At the SevenNet-l3i5 (machine-learned potential) level, LaScSb (space group P4/nmm, No. 129) shows a highest zone-centre vibration of the computed cell of 203.4 cm⁻¹.
When unstrained In0.75Ga0.25As (alloy, F-43m) is measured, the band gap is 0.57 eV (12 K, band-to-band photoluminescence peak). At the DFT-PBEsol level, In3GaAs4 (space group P-4m2, No. 115) (-0.75% biaxial strain in the (110) plane) shows a theoretical band gap of 0.00 eV.
According to DFT-PBEsol, BaSr3S4 (space group Cmmm, No. 65) has a volume of 27.9 Å³/atom.
At the DFT-r2SCAN level, Co2Ni2GaHg3 (space group Fmmm, No. 69) shows a density of states within about 0.4 eV of the Fermi level of 0.599 states/eV per atom, a spin polarisation near the Fermi level of -25.24 %, a highest zone-centre vibration of the computed cell of 220.4 cm⁻¹ and a largest spin moment on one atom of 1.677 μB.
According to DFT-r2SCAN, Zr2WN3 (space group Immm, No. 71) (remark: without LO-TO splitting) has a highest zone-center phonon frequency of 542 cm-1.
At the PET-OMat-S (machine-learned potential) level, CuSiP2 (space group P-4m2, No. 115) (remark: without LO-TO splitting) shows a highest zone-center phonon frequency of 496 cm-1.
According to DFT-HSE06, MgPdAgIn (space group F-43m, No. 216) has a volume of 17.7 Å³/atom.
According to PET-OMat-S (machine-learned potential), Hg2Mg3S2Te3 (space group R3m, No. 160) has a shear modulus (Hill average) of 12.20 GPa, a Young's modulus (Hill average) of 33.11 GPa, an elastic constant C11 of 58.55 GPa, an elastic constant C12 of 29.29 GPa, an elastic constant C13 of 25.73 GPa and an elastic constant C33 of 67.69 GPa.
At the rVV10 level, YGaTe3 (space group Cmc21) shows a volume of 34.8 Å³/atom.
According to PET-OMat-S (machine-learned potential), Ba2Ca2AgAu3Bi4 (space group Cm, No. 8) has a transverse speed of sound in a polycrystal of 1.501 km/s and an elastic Debye temperature of 159.8 K.
At the r2SCAN+D4 level, Al4GaN5 (space group Immm, No. 71) (-2.4% biaxial strain in the (001) plane) shows a static dielectric constant of 18.2.
At the r2SCAN+SOC level, La3Y3Zn3AlGa2 (space group Imm2, No. 44) shows a volume of 24.9 Å³/atom.
According to mBEEF, AuCu2VSe4 (space group P-42m) has a hole mass (harmonic mean over directions) of 0.517 m_e.
According to DFT-r2SCAN, MgZn2S3 (space group R3m, No. 160) has a theoretical band gap of 2.98 eV.
At the DFT-r2SCAN level, AlB2-type ZrB2 (+4.5% shear strain between [0001] and [1-100]) shows a density of states within about 0.2 eV of the Fermi level of 0.103 states/eV per atom, a Drude plasma energy (mean over directions) of 4.531 eV, a resistivity times mean free path, ρλ (mean over directions) of 22.85 10⁻¹⁶ Ω m², an energy relative to the unstrained cell of 16.62 meV/atom and a shear stress of 11.53 GPa.
Measurements on Y2O3 (Ia-3) find a volume of 14.91 Å³/atom (diffraction). According to DFT-PBEsol, Gd2S3-type Y2O3 has a volume of 12.5 Å³/atom.